At the HSE06, corrected for spin-orbit coupling level, cubic pyrochlore Re₂Cd₂O₇ shows a calculated band gap of 0.00 eV. As measured, it has a band gap of 0 eV (pyrochlore, a metal, no gap). According to r²SCAN+D4, cubic Sc₂O₃ has a static permittivity of 15.3. Experimentally, it has a static permittivity of 14.5. According to OFR2, full-Heusler SnHfNi₂ has an energy of formation of -0.48 eV per atom. According to r²SCAN+D4, tetragonal GdC₂ has a spin moment of Gd of 6.93 μB. According to AM05, La3LuSe6 (Pnnm) has a calculated band gap of 0.28 eV. As measured, it has a band gap of 1.26 eV (powder, diffuse reflectance). According to optB86b-vdW, C40 NbSi₂ (P6₂22) has a net moment of 0.00 μB per atom. At the r²SCAN+rVV10 level, NaCl-type YbAs shows a volume of 23.7 Å³ per atom. Experiment gives it a volume of 23.12 Å³/atom (diffraction). According to HSE06, orthorhombic EuF₃ has a net moment of 1.50 μB per atom. At the vdW-DF2 level, chalcopyrite CdGeAs2 (I-42d) shows a bulk modulus of 40 GPa. Measurements on it find a bulk modulus of 70 GPa. According to vdW-DF-cx, Sm₂O₃ (C2/m) has a volume of 14.8 Å³ per atom. Experiment gives it a volume of 14.97 Å³/atom (diffraction). At the r²SCAN level, Ir3Ge7-type Mo₃Sb₇ shows a longitudinal speed of sound of 4.74 km/s, a transverse speed of sound of 2.58 km/s and a Debye temperature of 304 K. Measurements on it find a Debye temperature of 283 K (polycrystal, calorimetric, relaxation calorimetry). At the G₀W₀@HSE06 level, Nb₂SnO₆ (C2/c) (at the r2SCAN geometry) shows a calculated least direct gap of 3.44 eV. At the r²SCAN+rVV10 level, weissbergite (TlSbS₂) shows a cohesive energy of 3.24 eV per atom. According to PBE, half-Heusler SnNiTi has an isotropic shear modulus of 68.0 GPa, an isotropic Young's modulus of 173 GPa, an isotropic Poisson's ratio of 0.269, an elastic constant C11 of 220 GPa, an elastic constant C12 of 76.9 GPa and an elastic constant C13 of 76.9 GPa. Measurements on it find a shear modulus of 67.5 GPa (half-Heusler, isotropic polycrystal, printed as c44, RUS), a Young's modulus of 171.6 GPa and a Poisson's ratio of 0.271 (half-Heusler, polycrystal, RUS). At the r²SCAN+D3 level, 3R-ZrCl2 (R3m) shows an energy of formation of -2.02 eV per atom. When ZrCl2 (phase not stated) is measured, the formation enthalpy is -1.73 eV/atom (single crystal, 298.15 K). According to r²SCANh, Cd₄P₂I₃ (Pbca) has a calculated band gap of 2.47 eV.